{"compound": "VOCl", "space_group": "Pmmn", "lab value": "ordered moment 1.48 μB (orthorhombic, for V, 4 K)", "method": "r2SCAN+rVV10", "maximum spin magnetic moment on a single atom [μB]": 1.869}
{"compound": "ordered AlP0.75As0.25", "space_group": "P-4m2", "system": "neutral As vacancy, +1.5% biaxial strain in the (001) plane, 32-atom supercell", "method": "DFT (PBE)", "maximum spin magnetic moment on a single atom [μB]": 0.046}
{"compound": "MgMnMo2N4", "space_group": "P-3m1", "method": "HSE03", "maximum spin magnetic moment on a single atom [μB]": 3.751}
{"compound": "rutile titanium dioxide", "space_group": "P42/mnm", "system": "neutral Ti vacancy, cell size N_atoms = 24", "method": "r2SCAN meta-GGA", "maximum spin magnetic moment on a single atom [μB]": 0.706}
{"compound": "RbNiCl3", "space_group": "P63/mmc", "lab value": "ordered moment 1.6 μB (for Ni, extrapolated to 0 K)", "method": "DFT (PBE)", "maximum spin magnetic moment on a single atom [μB]": 1.422}
{"compound": "MnAlO2Cl2", "space_group": "Pmm2", "method": "HSE06 hybrid DFT", "maximum spin magnetic moment on a single atom [μB]": 3.353}
{"compound": "Sr2MnO4", "system": "thin (001)-oriented layer, roughly 12 angstroms thick", "method": "DFT (PBE)", "remark": "not the ground state", "maximum spin magnetic moment on a single atom [μB]": 2.618}
{"compound": "calcite-type iron borate", "lab value": "ordered moment 4.7 μB (for Fe, at 77 K)", "method": "DFT-LDA", "maximum spin magnetic moment on a single atom [μB]": 4.036}
{"compound": "NaO (sodium peroxide)", "space_group": "P31m", "system": "F incorporated on the O sublattice (site 1 of 2), 1 out of 18", "method": "r2SCAN meta-GGA", "remark": "doubtful", "maximum spin magnetic moment on a single atom [μB]": 0.731}
{"compound": "Ge2NbTiO8", "space_group": "C222", "method": "HSE06 hybrid DFT", "maximum spin magnetic moment on a single atom [μB]": 0.578}
{"compound": "EuAl4", "space_group": "I4/mmm", "method": "DFT (PBE)", "maximum spin magnetic moment on a single atom [μB]": 6.542}
{"compound": "MnHgSSe", "space_group": "P3m1", "method": "DFT (PBE)", "maximum spin magnetic moment on a single atom [μB]": 4.713}
{"compound": "Ag2FeNi3O8", "space_group": "R-3m", "method": "DFT (PBEsol)", "maximum spin magnetic moment on a single atom [μB]": 1.233}
{"compound": "TiVO3", "space_group": "R3c", "method": "r2SCAN meta-GGA", "remark": "not the ground state", "maximum spin magnetic moment on a single atom [μB]": 2.295}
{"compound": "VS2O8", "space_group": "R3", "method": "PBEsol+U", "maximum spin magnetic moment on a single atom [μB]": 1.276}
{"compound": "Cs2AgTiF6", "space_group": "Fm-3m", "method": "DFT-LDA", "maximum spin magnetic moment on a single atom [μB]": 0.735}